Calculations on MnO3Si clinopyroxene with r2SCAN+U yield a Mn spin moment of 4.23 μB. In the lab, MnO4S (Cmcm) shows an ordered moment of 4.8 μB (for Mn, at 4.2 K, by neutron diffraction, on a polycrystal). With PBE0, we obtain for α-MnO4S a Mn spin moment of 4.24 μB. When GeMn3 (P63/mmc) is measured, the ordered moment is 2.2 μB (for Mn, give or take 0.1, at 10 K, by polarised neutron diffraction, on a single crystal). With r2SCAN+D3, we obtain for hexagonal GeMn3 in P63/mmc, hexagonal a Mn spin moment of 3.59 μB. When F3KMn (Pm-3m) is measured, the ordered moment is 5 μB (perovskite, for Mn). With r2SCANh, we obtain for cubic perovskite F3KMn a Mn spin moment of 4.22 μB.